Calculated properties

Compound	Space group	Case	Functional	Remark	Result	experimental value
cubic perovskite CsCdF3	Pm-3m	-1% biaxial strain in the (001) plane	r2SCAN meta-GGA	-	E(ε) − E(0) 1.893 meV per atom; average of the two in-plane principal stresses (tension taken as positive) -1.390 GPa	-
trigonal Al2Ni	#164	-	DFT (PBEsol)	-	lowest Γ-point phonon frequency excluding acoustic modes (imaginary reported as negative) 170.4 cm⁻¹	-
rhombohedral AlRh	#166	-	DFT (PBEsol)	-	mean atomic volume 13.1 Å³ per atom	-
orthorhombic AlCu	#51	-	DFT (PBEsol)	-	lattice parameter a 4.303 angstrom; b-axis lattice constant 2.702 angstrom; c-axis lattice parameter 4.458 angstrom; volumetric mass density 5.800 g/cm^3; mean nearest-neighbour distance 2.560 angstrom	AlCu (body-centered orthorhombic): density = 5.13 g/cm³
hexagonal AlBTi2	#194	-	DFT (PBEsol)	-	electrical resistivity at 300 K 32.6 μΩ·cm	-
trigonal MgSSeZn	#156	-	PBEsol on HSE06 bands+SOC	-	directionally averaged electron mobility at room temperature 304.3 cm2/V·s; basal-plane electron mobility at room temperature 309.9 cm2/V·s; c-axis electron mobility μ_n (300 K) 293.2 cm2/V·s; 300 K electron mobility averaged within the strain plane 309.9 cm2/V·s; 300 K electron mobility, perpendicular to the plane of strain 293.2 cm2/V·s; hole mobility μ_h at room temperature (averaged over directions) 22.41 cm2/V·s	-
stishovite (SiO2)	P42/mnm	-	DFT (PBEsol)	-	lattice parameter a 4.196 angstrom; c-axis lattice parameter 2.679 angstrom; volumetric mass density 4.230 g/cm^3; mean nearest-neighbour distance 1.766 angstrom	a = 4.18, c = 2.667 Å (diffraction), density = 4.29 g/cm³ (stishovite, from X-ray cell)
trigonal AlInN2	#156	+1.6% biaxial strain in the (0001) plane, other dimensions held	DFT (PBE)	-	calculated direct gap E_g,dir 0.856 eV	Al0.5In0.5N (alloy, wurtzite, P63mc): optical gap = 2.56 eV (film, sputtered on sapphire, degenerate n-type 10^20-10^21 cm-3, Burstein-Moss shifted)
L12 Ir3Nb	-	-	DFT (PBE)	-	bulk modulus K 317 GPa	-
antifluorite Mg2Sn	Fm-3m	at 1.5 GPa	DFT (PBEsol)	-	DOS within ~0.2 eV of E_F 0.074 states/eV per atom; arithmetic mean of the Voigt and Reuss shear moduli 30.51 GPa; E_VRH 76.17 GPa; elastic stiffness constant C11 84.94 GPa; elastic stiffness constant C12 33.12 GPa; elastic stiffness constant C44 34.04 GPa	Mg2Sn (Fm-3m) at ambient pressure: shear modulus = 34.2 GPa (Voigt average from measured stiffnesses), C11 = 82 GPa, C12 = 20.8 GPa (300 K), C44 = 36.6 GPa (sound velocities)
hexagonal Li3Sb	P63/mmc	-	GLLB-SC	-	m_e* 0.30 m₀	-
rhombohedral calcium carbodiimide (CaCN2)	#166	-	DFT (PBEsol)	-	arithmetic mean of the Voigt and Reuss shear moduli 19.57 GPa; E_VRH 54.02 GPa; elastic stiffness constant C11 103.0 GPa; elastic stiffness constant C12 38.45 GPa; elastic stiffness constant C13 56.79 GPa	-
rock-salt zirconium mononitride	-	at 10 GPa	DFT-LDA	-	bulk modulus K 327 GPa	ZrN (cubic rocksalt, Fm-3m) at ambient pressure: bulk modulus = 249 GPa
rhombohedral Hg2STe	#160	-	DFT (PBE)	-	mean atomic volume 31.7 Å³ per atom	-
cubic MoNbRuTi	#216	-	r2SCAN meta-GGA	-	mean atomic volume 15.6 Å³ per atom	-
tetragonal CaCuO2	#123	+1% biaxial strain in the (100) plane	PBE+D3(BJ)	-	DOS within ~0.2 eV of E_F 0.180 states/eV per atom; average Fermi velocity 6.572 10⁵ m/s; E(ε) − E(0) 1.109 meV per atom	-
hexagonal AlCNbW	#187	-	SevenNet-l3i5 (machine-learned potential)	without LO-TO splitting	top zone-centre optical mode 554 cm⁻¹	-
NaCl-type strontium sulphide	-	-	r2SCAN meta-GGA	-	mean atomic volume 27.6 Å³ per atom	volume = 27.27 Å³/atom (diffraction)
NbRuSi	F-43m	-	MACE-MPA-0 (machine-learned potential)	-	ΔE_f -0.42 eV/atom	-
α-LiMgP	-	-	PET-OMat-S (machine-learned potential)	-	average lattice thermal conductivity at room temperature 9.320 W/m-K; average κ_L at room temperature (isotopically pure) 9.611 W/m-K	-
trigonal AlN2Sc	#156	-	HSE06 hybrid DFT	-	calculated VBM–CBM gap 4.57 eV	-
CsO3Br	R3m	-	DFT (PBEsol)	-	arithmetic mean of the Voigt and Reuss shear moduli 10.46 GPa; E_VRH 26.24 GPa; elastic stiffness constant C11 38.27 GPa; elastic stiffness constant C12 12.38 GPa; elastic stiffness constant C13 9.68 GPa; elastic stiffness constant C33 24.50 GPa	-
cubic SSe3Sr4	#221	-	DFT (PBEsol)	-	hole conductivity effective mass (directional harmonic mean) 0.415 m₀; arithmetic mean of the Voigt and Reuss shear moduli 30.45 GPa; E_VRH 75.16 GPa; maximum zone-centre vibrational frequency of the computational cell 165.1 cm⁻¹; mixing enthalpy with respect to Fm-3m SrS and Fm-3m SrSe 10.31 meV per atom; isotropic Poisson ratio (VRH) 0.234	-
trigonal Al3N2P	#156	-	r2SCAN meta-GGA	without LO-TO splitting	top zone-centre optical mode 732 cm⁻¹	-
fluorite-type cobalt disilicide	-	+0.75% uniaxial strain along [001]	r2SCAN meta-GGA	-	lowest Γ-point phonon frequency excluding acoustic modes (imaginary reported as negative) 330.8 cm⁻¹; phonon resistivity ρ_ph perpendicular to c at room temperature 9.084 μΩ·cm; ρ_c (phonon-limited, 300 K) 8.864 μΩ·cm; EPC constant λ 0.388; conduction-electron mean free path at room temperature 11.03 nm	unstrained CoSi2 (fluorite, Fm-3m): resistivity = 15 μΩ cm (298 K, approximate)
tetragonal MgS3Zn2	#119	-	DFT (PBEsol)	-	volumetric mass density 3.424 g/cm^3; mean nearest-neighbour distance 2.348 angstrom; lattice parameter a 3.849 angstrom; c-axis lattice parameter 16.44 angstrom; average distance from the S site to its 4 nearest neighbors 2.363 angstrom	-
bct elemental tin	#139	-	WC	-	bulk resistivity × MFP, basal plane 5.994 10⁻¹⁶ Ω m²; ρ × λ parallel to the c axis 6.467 10⁻¹⁶ Ω m²	-
D022 TaAl3	I4/mmm	-1.2% biaxial strain in the (110) plane	PET-OMAD-S (machine-learned potential)	-	E(ε) − E(0) 4.202 meV per atom; average of the two in-plane principal stresses (tension taken as positive) -3.753 GPa	-
full-Heusler Ni2SnTi	-	-	DFT-LDA	-	mean atomic volume 13.3 Å³ per atom	volume = 14.11 Å³/atom (diffraction)
rhombohedral LaRbS2	#166	-	DFT (PBEsol)	-	elastic stiffness constant C33 61.20 GPa; elastic stiffness constant C44 22.07 GPa; isotropic Poisson ratio (VRH) 0.262; longitudinal sound speed in the polycrystalline material 4.212 km/s; v_t (polycrystal) 2.393 km/s; Debye temperature from elastic wave velocities 255.7 K	-
defect chalcopyrite cadmium gallium sulfide	-	-	DFT (PBEsol)	-	hole conductivity effective mass (directional harmonic mean) 0.471 m₀; arithmetic mean of the Voigt and Reuss shear moduli 22.81 GPa; E_VRH 57.78 GPa; elastic stiffness constant C11 60.14 GPa; elastic stiffness constant C12 27.10 GPa	hole mass = 0.59 m_e (single crystal, 10 K, analysis of measured exciton spectra)
L12 Pd3Sn	-	-	rSCAN	-	mean atomic volume 16.1 Å³ per atom	volume = 15.71 Å³/atom (diffraction)